First-principles data

Compound & Space group & System & Theory & Result & experimental value \\
\hline
orthorhombic NbMoWReSe₈ & Pmm2 & ε_biax = +1.5% in the (010) plane & HSE06+D3(BJ) & V/N 19.3 Å³ per atom & - \\
trigonal NdAlSi₂ & P3̄m1 & ε_biax = +1.6% in the (0001) plane & GAM & V/N 20.5 Å³ per atom & - \\
monoclinic LiScHfCoCu₂Al₃ & Pm & - & DFT (PBEsol) & lowest zone-centre optic mode frequency (negative when imaginary) 96.15 1/cm & - \\
tetragonal AuCu₂Al & P4/mmm & - & DFT-LDA & density of states N(E) averaged over approximately E_F ± 0.2 eV 0.300 states/eV per atom; avg. Fermi velocity v_F 10.91 10⁵ m/s & - \\
hexagonal Zr₆PdSe₂ & P6̄2m & P = 5 GPa & DFT-LDA & calculated band gap 0.00 eV & - \\
hexagonal NaPuCO₅ & P6₃/mmc & ε_biax = +3.6% in the (112̄0) plane & DFT (PBEsol) & a 5.134 Å; lattice parameter c 9.636 Å; mass per unit volume 5.564 g/cm^3; mean NN distance 1.681 Å; shortest center-to-vertex distance in the Na coordination polyhedron 2.894 Å; maximum distance from Na to its first-shell neighbors 3.113 Å & - \\
cubic ScTaMoIr & F4̄3m & - & WC & ΔH_f -0.45 eV per atom & - \\
tetragonal RbMnSb & P4/nmm & - & DFT-LDA & highest spin magnetic moment among all atomic sites 3.368 μB; MCA energy (positive for easy-axis anisotropy) 0.162 meV/atom; volumetric magnetocrystalline anisotropy K_mc (positive for easy axis, negative for easy plane) 0.940 MJ/m³; orbital magnetic moment of the most magnetic element 0.056 μB & ordered moment 4.22 μB (powder, for Mn, 9.9 K, neutron diffraction) \\
hexagonal EuGaPb & P6₃/mmc & - & SevenNet-0 (machine-learned potential) & ΔH_f -0.45 eV per atom & - \\
Y2Cu4Pb5 & I4/mmm & - & HSE06 hybrid DFT & calculated band gap 0.00 eV & - \\
W6AgSe8 & R-3 & - & r2SCAN meta-GGA & mass per unit volume 9.657 g/cm^3; mean NN distance 2.555 Å; a 9.830 Å; lattice parameter c 11.36 Å; average of the 9 shortest interatomic distances from the W site 2.649 Å & - \\
tetragonal Pb₂NbTaO₆ & P4/mmm & P = 8 GPa & MACE-MPA-0 (machine-learned potential) & V/N 13.3 Å³ per atom & - \\